With DFT-PBEsol, we obtain for La4Cu3Ge (lanthanum copper germanide) [Pmm2] (+1.6% biaxial strain in the (001) plane) an a of 4.215 Å, a unit-cell edge length b of 4.360 Å, a c-axis lattice parameter of 10.54 Å, a calculated density of 7.017 g/cc, a mean nearest-neighbour distance of 2.784 Å and a minimum distance from La to its nearest neighbors of 2.982 Å.
With r²SCAN+rVV10, we obtain for Sn2As2Te5 [P-3m1] an a of 4.227 Å, a c-axis lattice parameter of 17.29 Å, a calculated density of 6.364 g/cc, a mean nearest-neighbour distance of 2.975 Å, a minimum distance from Te to its nearest neighbors of 2.845 Å and a longest Te–neighbour distance in the first coordination sphere of 3.129 Å.
Calculations on intermetallic Ir2PtCuAl4 [C222] with DFT-r2SCAN yield an a of 5.149 Å, a unit-cell edge length b of 8.183 Å, a c-axis lattice parameter of 5.217 Å, a calculated density of 11.35 g/cc and a mean nearest-neighbour distance of 2.573 Å.
Experimentally, Bi2Se3 (R-3m) has a density of 7.27 g/cm³ (solid at its melting point). Calculations on dibismuth triselenide [P21/m] with DFT-PBEsol yield an a of 7.224 Å, a unit-cell edge length b of 4.120 Å, a c-axis lattice parameter of 10.22 Å, a calculated density of 7.153 g/cc, a mean nearest-neighbour distance of 2.851 Å and a conventional unit cell angle β of 91.03 deg.
Calculations on EuOH [R-3m] with DFT-PBEsol yield an a of 3.817 Å, a c-axis lattice parameter of 18.80 Å, a calculated density of 7.097 g/cc, a mean nearest-neighbour distance of 2.300 Å, a minimum distance from O to its nearest neighbors of 2.269 Å and a longest O–neighbour distance in the first coordination sphere of 2.343 Å.
With DFT-r2SCAN, we obtain for intermetallic Mg2HfZr3In6 [I4mm] (at 1.5 GPa) an a of 4.430 Å, a c-axis lattice parameter of 26.40 Å, a calculated density of 7.625 g/cc, a mean nearest-neighbour distance of 3.112 Å, a minimum distance from Mg to its nearest neighbors of 3.125 Å and a longest Mg–neighbour distance in the first coordination sphere of 3.132 Å.
Experiment gives unstrained LuVO4 (zircon type, I41/amd) a = 7.024, c = 6.232 Å and a density of 6.23 g/cm³. Calculations on zircon-type LuVO4 [I41/amd] (+2.4% uniaxial strain along [001]) with DFT-r2SCAN yield an a of 6.968 Å, a c-axis lattice parameter of 6.364 Å, a calculated density of 6.231 g/cc, a mean nearest-neighbour distance of 1.797 Å, a minimum distance from O to its nearest neighbors of 1.710 Å and a longest O–neighbour distance in the first coordination sphere of 1.710 Å.
In experiments on SiO2 (C2/c), a = 7.136, b = 12.369, c = 7.174 Å (coesite (monoclinic), single crystal, single-crystal X-ray diffraction, on the paper's own axes) and the density is 2270 kg/m³ (α tridymite). Calculations on coesite (silicon(IV) oxide) with DFT-r2SCAN yield an a of 7.148 Å, a unit-cell edge length b of 12.40 Å, a c-axis lattice parameter of 7.134 Å, a calculated density of 2.903 g/cc, a mean nearest-neighbour distance of 1.611 Å and a conventional unit cell angle β of 119.6 deg.
With DFT-HSE06, we obtain for CuGa3As2Se2 [P-4m2] (at 4.5 GPa) an a of 3.916 Å, a c-axis lattice parameter of 11.11 Å, a calculated density of 5.655 g/cc, a mean nearest-neighbour distance of 2.394 Å, a minimum distance from Ga to its nearest neighbors of 2.403 Å and a longest Ga–neighbour distance in the first coordination sphere of 2.416 Å.
As measured, ZrS2 (hexagonal, P-3m1) has a density of 3.87 g/cm³. With DFT-r2SCAN, we obtain for ZrS2 [P21/m] an a of 5.100 Å, a unit-cell edge length b of 3.851 Å, a c-axis lattice parameter of 6.597 Å, a calculated density of 4.186 g/cc, a mean nearest-neighbour distance of 2.573 Å and a conventional unit cell angle β of 108.0 deg.
With DFT-r2SCAN, we obtain for CdGaSbS [R3m] an a of 4.258 Å, a c-axis lattice parameter of 20.75 Å, a calculated density of 5.136 g/cc, a mean nearest-neighbour distance of 2.476 Å and a mean bond length at the Ga site for 4-fold coordination of 2.546 Å.
In experiments on GeSe2 (amorphous), the density is 4.16 g/cm³ (293 K). Calculations on GeSe2 [P-3m1] with DFT-PBEsol yield an a of 3.574 Å, a c-axis lattice parameter of 6.116 Å, a calculated density of 5.659 g/cc, a mean nearest-neighbour distance of 2.558 Å and a mean bond length at the Se site for 6-fold coordination of 3.066 Å.
With DFT-r2SCAN, we obtain for intermetallic Ca4AuCu [I422] (+2% biaxial strain in the (001) plane) an a of 7.375 Å, a c-axis lattice parameter of 6.561 Å, a calculated density of 3.916 g/cc, a mean nearest-neighbour distance of 3.166 Å, a minimum distance from Cu to its nearest neighbors of 3.166 Å and a longest Cu–neighbour distance in the first coordination sphere of 3.281 Å.
Calculations on ScInBiO2 (scandium indium bismuth oxide) [I4mm] with DFT-r2SCAN yield an a of 3.731 Å, a c-axis lattice parameter of 13.13 Å, a calculated density of 7.280 g/cc, a mean nearest-neighbour distance of 2.345 Å, a minimum distance from Bi to its nearest neighbors of 3.347 Å and a longest Bi–neighbour distance in the first coordination sphere of 3.794 Å.
With DFT-r2SCAN, we obtain for HfTi3O8 (hafnium titanium oxide) [P2/m] an a of 4.648 Å, a unit-cell edge length b of 3.032 Å, a c-axis lattice parameter of 9.305 Å, a calculated density of 5.700 g/cc, a mean nearest-neighbour distance of 1.973 Å and a conventional unit cell angle β of 90.15 deg.
Calculations on Ni6Ge2Si [P-62m] (+1% biaxial strain in the (0001) plane) with DFT-PBEsol yield an a of 6.433 Å, a c-axis lattice parameter of 2.833 Å, a calculated density of 8.593 g/cc, a mean nearest-neighbour distance of 2.334 Å, a minimum distance from Ni to its nearest neighbors of 2.285 Å and a longest Ni–neighbour distance in the first coordination sphere of 2.833 Å.
With DFT-r2SCAN, we obtain for intermetallic ScPt2In [Fm-3m] an a of 6.557 Å, a calculated density of 12.96 g/cc and a mean nearest-neighbour distance of 2.839 Å.
With DFT-r2SCAN, we obtain for Al3PAs2 [P63mc] (-2% uniaxial strain along [1-100]) an a of 3.904 Å, a c-axis lattice parameter of 19.58 Å, a calculated density of 3.320 g/cc, a mean nearest-neighbour distance of 2.400 Å, a minimum distance from As to its nearest neighbors of 2.420 Å and a longest As–neighbour distance in the first coordination sphere of 2.462 Å.
Calculations on Na3InCl6 (sodium indium chloride) [R-3] with DFT-r2SCAN yield an a of 6.999 Å, a c-axis lattice parameter of 17.87 Å, a calculated density of 2.605 g/cc, a mean nearest-neighbour distance of 2.604 Å and a mean bond length at the Cl site for 4-fold coordination of 2.755 Å.
With DFT-r2SCAN, we obtain for BeZn2S3 [Imm2] an a of 3.675 Å, a unit-cell edge length b of 11.04 Å, a c-axis lattice parameter of 5.240 Å, a calculated density of 3.686 g/cc, a mean nearest-neighbour distance of 2.186 Å and a minimum distance from Be to its nearest neighbors of 2.105 Å.
Calculations on LaYSc2Au4Ga4 [C2/m] with DFT-r2SCAN yield an a of 16.17 Å, a unit-cell edge length b of 4.445 Å, a c-axis lattice parameter of 7.723 Å, a calculated density of 9.424 g/cc, a mean nearest-neighbour distance of 2.745 Å and a conventional unit cell angle β of 118.5 deg.
Calculations on silver aluminum ditelluride [Pmn21] (-0.8% biaxial strain in the (100) plane) with DFT-r2SCAN yield an a of 4.463 Å, a unit-cell edge length b of 8.848 Å, a c-axis lattice parameter of 6.239 Å, a calculated density of 5.258 g/cc, a mean nearest-neighbour distance of 2.607 Å and a minimum distance from Al to its nearest neighbors of 2.512 Å.
With DFT-r2SCAN, we obtain for BaLuO6Br [P312] an a of 5.422 Å, a c-axis lattice parameter of 5.543 Å, a calculated density of 5.745 g/cc, a mean nearest-neighbour distance of 1.942 Å, a minimum distance from O to its nearest neighbors of 1.798 Å and a longest O–neighbour distance in the first coordination sphere of 1.798 Å.
With DFT-r2SCAN, we obtain for BaMg2Cu2 [I4/mmm] (+1.5% uniaxial strain along [001]) an a of 4.376 Å, a c-axis lattice parameter of 12.37 Å, a calculated density of 4.390 g/cc, a mean nearest-neighbour distance of 2.864 Å, a minimum distance from Ba to its nearest neighbors of 3.369 Å and a longest Ba–neighbour distance in the first coordination sphere of 3.787 Å.
Experiment gives VP2 (C2/m) a = 8.463, b = 3.105, c = 7.169 Å (Rietveld refinement of powder XRD, on the paper's own axes) and a density of 4.557 g/cm³ (X-ray). With DFT-r2SCAN, we obtain for vanadium diphosphide [C2/m] an a of 8.411 Å, a unit-cell edge length b of 3.112 Å, a c-axis lattice parameter of 7.156 Å, a calculated density of 4.586 g/cc, a mean nearest-neighbour distance of 2.370 Å and a conventional unit cell angle β of 119.2 deg.
Calculations on intermetallic AlSn3Cu2 [Fmm2] (-3.6% uniaxial strain along [010]) with DFT-r2SCAN yield an a of 5.436 Å, a unit-cell edge length b of 8.919 Å, a c-axis lattice parameter of 9.360 Å, a calculated density of 7.468 g/cc, a mean nearest-neighbour distance of 2.734 Å and a minimum distance from Sn to its nearest neighbors of 2.761 Å.
With r²SCAN+D3(BJ), we obtain for PoCl [C2/m] (+2.25% biaxial strain in the (001) plane) an a of 14.01 Å, a unit-cell edge length b of 4.342 Å, a c-axis lattice parameter of 10.23 Å, a calculated density of 6.362 g/cc, a mean nearest-neighbour distance of 2.755 Å and a minimum distance from Po to its nearest neighbors of 2.557 Å.
With DFT-r2SCAN, we obtain for Cd3Hg3S2Se4 [P3m1] an a of 4.297 Å, a c-axis lattice parameter of 21.03 Å, a calculated density of 6.513 g/cc and a mean nearest-neighbour distance of 2.609 Å.
Calculations on Ag2SnPbBr6 (silver tin lead bromide) [Cm] with DFT-r2SCAN yield an a of 12.04 Å, a unit-cell edge length b of 8.902 Å, a c-axis lattice parameter of 7.878 Å, a calculated density of 4.602 g/cc, a mean nearest-neighbour distance of 2.746 Å and a conventional unit cell angle β of 119.2 deg.
With DFT-PBEsol, we obtain for Cu2CrGaO4 [C2/m] an a of 5.066 Å, a unit-cell edge length b of 2.968 Å, a c-axis lattice parameter of 11.41 Å, a calculated density of 6.055 g/cc, a mean nearest-neighbour distance of 1.868 Å and a conventional unit cell angle β of 90.32 deg.
Calculations on NbRh5 [Cmmm] with DFT-r2SCAN yield an a of 3.849 Å, a unit-cell edge length b of 11.50 Å, a c-axis lattice parameter of 3.864 Å, a calculated density of 11.79 g/cc, a mean nearest-neighbour distance of 2.688 Å and a minimum distance from Nb to its nearest neighbors of 2.685 Å.
With DFT-r2SCAN, we obtain for ZnHfN2 [I-42d] (+1.6% biaxial strain in the (001) plane) an a of 4.777 Å, a c-axis lattice parameter of 9.534 Å, a calculated density of 8.302 g/cc, a mean nearest-neighbour distance of 2.060 Å, a minimum distance from Hf to its nearest neighbors of 2.054 Å and a longest Hf–neighbour distance in the first coordination sphere of 2.054 Å.